First-principles data

potassium monophosphide (P212121, #19), (1 0 0) face, 6.0 Å thick film
functional: HISS
computed smallest valence-to-conduction band gap at the same k-point: 1.618 eV

RbTlCdSe2 (C2/m, #12), (0 1 0) face, 6.6 Å thick film
functional: HISS
computed smallest valence-to-conduction band gap at the same k-point: 2.585 eV

zinc tetracyanoborate (P-3m1, #164), 2D form, 2-layer
functional: HSE06+D3
computed smallest valence-to-conduction band gap at the same k-point: 6.523 eV

Sc2Zr2O7 (C2/m, #12), (0 1 0) face, 4.4 Å thick film
functional: HSE06
computed smallest valence-to-conduction band gap at the same k-point: 5.098 eV

ThZrTiO6 (Cm, #8), (0 1 0) face, 7.8 Å thick film
functional: HISS
computed smallest valence-to-conduction band gap at the same k-point: 5.878 eV

Cd3ZnS3Se (Cm), (010) surface, 8.1 Å film
functional: HSE06
computed smallest valence-to-conduction band gap at the same k-point: 2.866 eV

CsRbPdSe2 (Imm2), (100) surface, 7.6 Å film
functional: HSE06
computed smallest valence-to-conduction band gap at the same k-point: 1.249 eV

Cs2CaClI3 (Immm, #71), (0 1 0) face, 12.1 Å thick film
functional: HSE06
computed smallest valence-to-conduction band gap at the same k-point: 4.811 eV

Fr2HgF2Cl2 (I4/mmm, #139)
functional: HSE06
computed smallest valence-to-conduction band gap at the same k-point: 4.744 eV

orthorhombic silicon diphosphide (Pnma, #62)
functional: r2SCAN+rVV10
computed smallest valence-to-conduction band gap at the same k-point: 1.522 eV
lab value: smallest direct gap 2.26 eV (orthorhombic layered, polarisation-resolved reflectance contrast)

In3SeF7 (P3m1)
functional: HISS
computed smallest valence-to-conduction band gap at the same k-point: 4.636 eV

Ba5Sb4 (Cmce, #64), (0 0 1) face, 9.0 Å thick film
functional: PBEsol
computed smallest valence-to-conduction band gap at the same k-point: 1.068 eV

cesium hexafluoroaurate (R-3m, #166), (11-20) face, 12.1 Å thick film
functional: r2SCAN
computed smallest valence-to-conduction band gap at the same k-point: 2.815 eV

TlHBr2, film, in (100) orientation,, approximately 7 Å thick, indexed in the unit cell of the ordered structure
functional: HISS+SOC
computed smallest valence-to-conduction band gap at the same k-point: 3.575 eV

CaZnAsH (R-3m, #166), (11-20) face, 4.1 Å thick film
functional: HISS
computed smallest valence-to-conduction band gap at the same k-point: 3.093 eV

K3OBr (P4/mbm, #127), (1 0 0) face, 10.9 Å thick film
functional: AM05
remark: doubtful
computed smallest valence-to-conduction band gap at the same k-point: 1.135 eV

indium(III) phosphide, film, in (110) orientation,, thickness ≈ 10 Å
functional: GW (G0W0 from r2SCAN)
computed smallest valence-to-conduction band gap at the same k-point: 2.203 eV

Cd2OSe (Cmc21, #36), (1 0 0) face, 9.3 Å thick film
functional: r2SCAN+D3(BJ)-ATM
computed smallest valence-to-conduction band gap at the same k-point: 1.068 eV

Ba2AuO2Br (R-3m, #166), (11-20) face, 6.4 Å thick film
functional: HSE06
computed smallest valence-to-conduction band gap at the same k-point: 2.939 eV

LaCuO3 (Pbcm, #57)
functional: PBEsol
computed smallest valence-to-conduction band gap at the same k-point: 0.961 eV

Li2ZnGeO4 (Pmn21)
functional: HSE06
computed smallest valence-to-conduction band gap at the same k-point: 5.033 eV

CdZn2S2Se (P63mc, #186)
functional: HSE06
computed smallest valence-to-conduction band gap at the same k-point: 2.406 eV

PdSnSe4 (C2/m, #12), 2D form, 4-layer
functional: HISS
computed smallest valence-to-conduction band gap at the same k-point: 1.367 eV

Sb3AsS6 (P21/m, #11)
functional: HSE06+D3(BJ)
computed smallest valence-to-conduction band gap at the same k-point: 0.937 eV

PbSnSTe (Cm, #8), (0 1 0) face, 4.3 Å thick film
functional: HISS
computed smallest valence-to-conduction band gap at the same k-point: 2.092 eV

BaMg2P2O8 (P-3), (10-11) surface, 12.0 Å film
functional: HISS
computed smallest valence-to-conduction band gap at the same k-point: 6.845 eV

LiH2N (C2/c, #15), 2D form, 2-layer
functional: HISS
computed smallest valence-to-conduction band gap at the same k-point: 4.779 eV
directionally averaged hole effective mass (harmonic mean): 1.039 m₀

AgTeI (C2/m, #12), (0 1 0) face, 4.2 Å thick film
functional: HISS+SOC
computed smallest valence-to-conduction band gap at the same k-point: 1.001 eV

rhombohedral bismuth(III) telluride, 2D form, 3-layer
functional: rev-vdW-DF2
computed smallest valence-to-conduction band gap at the same k-point: 0.454 eV
lab value: bulk Bi2Te3 (R-3m): smallest direct gap 0.18 eV

Cs2AgRhF6 (Fm-3m, #225)
functional: r2SCAN
computed smallest valence-to-conduction band gap at the same k-point: 1.983 eV

zircon-type ScAsO4 (I41/amd)
functional: HSE06
computed smallest valence-to-conduction band gap at the same k-point: 5.848 eV

Al5P2AsSb2 (R3m, #160), (11-20) face, 8.2 Å thick film
functional: HSE06
computed smallest valence-to-conduction band gap at the same k-point: 1.769 eV